* NiCuSb2 (P-3m1): GGA-PBE computed electronic band gap 0.0 eV
* LuCu3S3 (R-3): HSE computed electronic band gap 2.5 eV [lab value: LuCu3S3 (trigonal, P-3): band gap 1.5 eV (thermal gap from conductivity)]
* SmPd4In3 (Im-3m): r²SCAN (remark: 4f levels left out) computed electronic band gap 0.0 eV
* Mg2ZnF6 (P4_2/mnm): r²SCAN computed electronic band gap 6.3 eV
* Li2SnPoO6 (Pnn2): r²SCAN+rVV10 computed electronic band gap 1.6 eV
* ThClF3 (Pnma): r²SCAN+rVV10 computed electronic band gap 4.8 eV
* SrZn2P2 (P-3m1): r²SCAN computed electronic band gap 1.1 eV [lab value: band gap 1.7 eV (powder, diffuse reflectance)]
* RbBa3(N3)Te3 (P2/m): r²SCAN computed electronic band gap 2.1 eV
* alpha-NaNH2 (Fddd): HSE computed electronic band gap 3.3 eV
* Heusler Fe2TiSi: TASK computed electronic band gap 0.8 eV [lab value: Fe2TiSi (full Heusler L2_1, Fm-3m): band gap 0.4 eV (film, 300 K, optical absorption)]
* fluorite CdF2: HSE computed electronic band gap 5.2 eV [lab value: band gap 8.0 eV (approximate value)]
* Al4CO4 (Cmc2_1), start: r²SCAN: GW (G0W0@r²SCAN) computed electronic band gap 6.3 eV
* YPt2 (Fd-3m): GGA-PBE computed electronic band gap 0.0 eV [lab value: band gap 0 eV (C15, a metal, no gap)]
* ZnSnF6 (R-3): HSE computed electronic band gap 6.4 eV
* BaAs4O6Te (P6/mmm): HSE computed electronic band gap 1.3 eV
* Na2(NO2)(NO3) (C2): r²SCAN computed electronic band gap 3.2 eV
* SrPtP (P2_13): r²SCAN computed electronic band gap 0.0 eV
* Li2CaO2 (P-3m1): HSE computed electronic band gap 6.4 eV
* BaBe3O4H2 (Ama2): r²SCAN computed electronic band gap 5.9 eV
* TlSbO3 (P-31c): HSE computed electronic band gap 3.2 eV
* B4O5Cl2 (C2): HSE computed electronic band gap 7.0 eV
* Cu2SnCl4 (I422): HSE computed electronic band gap 2.0 eV
* Pb2InBr5 (I4/mcm): HSE computed electronic band gap 3.3 eV
* YSF (P-3m1): r²SCAN computed electronic band gap 2.9 eV